Within vdW-DF3-opt1, Ag2PbGeS4 (space group Ama2) is found to have a theoretical max. energy gap near E_F of 1.310 eV and a theoretical occupied-unoccupied gap of 1.310 eV. As measured, it has a band gap of 1.82 eV (absorption onset).
Within rev-vdW-DF2, NaSr2InBr6 (space group R3) is found to have a theoretical max. energy gap near E_F of 3.389 eV and a theoretical occupied-unoccupied gap of 3.389 eV.
A gallium-for-germanium substitution in orthorhombic magnesium germanium nitride (1 of 8 replaced) was studied in HSE06, where its theoretical max. energy gap near E_F equals 3.048 eV, its theoretical occupied-unoccupied gap equals 0.877 eV, its net spin magnetisation per cell equals 1 μB and its largest local spin magnetic moment μ_spin equals 0.497 μB. As measured, MgGeN2 (Pna21) has a band gap of 4.28 eV (film, optical transmittance).
Within GW (G0W0 from HSE06), RbH3O2 (space group Cmc21) is found to have a theoretical max. energy gap near E_F of 7.460 eV and a theoretical occupied-unoccupied gap of 7.460 eV.